Calculated properties

Formula & Symmetry & Case & Theory & Remark & Volume [Å³ per atom] & measured \\
\hline
Nb2WMoSe8 & Imm2 & - & PBE+D3(BJ) & - & 20.4 & - \\
gold & - & - & DFT (r2SCAN) & - & 17.6 & volume = 16.96 Å³/atom (diffraction) \\
Co2OS & P-6m2 & at 2.5 GPa & DFT-PBE & - & 10.3 & - \\
orthorhombic AlB$_{7}$P$_{8}$ & Imm2, #44 & - & DFT (LDA) & - & 16.3 & - \\
orthorhombic Sn$_{2}$GeSiO$_{8}$ & Cmm2, #35 & ε$_{biax}$ = +2% in the (001) plane & DFT-PBE & - & 11.0 & - \\
orthorhombic InAl$_{2}$SbAs$_{2}$ & Imm2, #44 & - & DFT-PBEsol & - & 26.5 & - \\
CsCl-type MgAg & - & ε$_{biax}$ = -0.75% in the (111) plane & SevenNet-0 (machine-learned potential) & - & 18.5 & unstrained MgAg (Pm-3m): volume = 18.16 Å³/atom (diffraction) \\
monoclinic ordered Cd$_{0.5}$Hg$_{0.5}$Te & Cm, #8 & Cm ordered phase, 56% dissimilar pairs & DFT (r2SCAN) & - & 35.4 & - \\
MnFe3 & Pmm2 & - & MEAM (force field) & - & 11.9 & - \\
orthorhombic CaPbHf$_{2}$O$_{6}$ (calcium lead hafnium oxide) & Pmm2, #25 & - & SevenNet-l3i5 (machine-learned potential) & - & 14.3 & - \\
orthorhombic Hg$_{2}$CuP (mercury copper phosphide) & Cmcm, #63 & - & PET-OMat-S (machine-learned potential) & doubtful: it relaxed to a cell whose proportions differ from the given one's by over 8% & 20.8 & - \\
cubic potassium niobium oxide & Pm$\bar{3}$m, #221 & - & revPBE & - & 13.3 & KNbO3 (P4mm): volume = 12.98 Å³/atom (diffraction) \\
orthorhombic zinc silicon nitride & - & under 5 GPa & DFT (LDA) & - & 9.8 & - \\
tetragonal Bi$_{2}$CrNiO$_{6}$ (bismuth chromium nickel oxide) & P4mm, #99 & - & DFT-PBEsol & - & 12.0 & - \\
tetragonal sodium bismuth sulfide & P4/mmm, #123 & - & DFT (LDA) & - & 22.3 & - \\
SrMg & Pm-3m & at 2 GPa & DFT (LDA) & - & 31.0 & - \\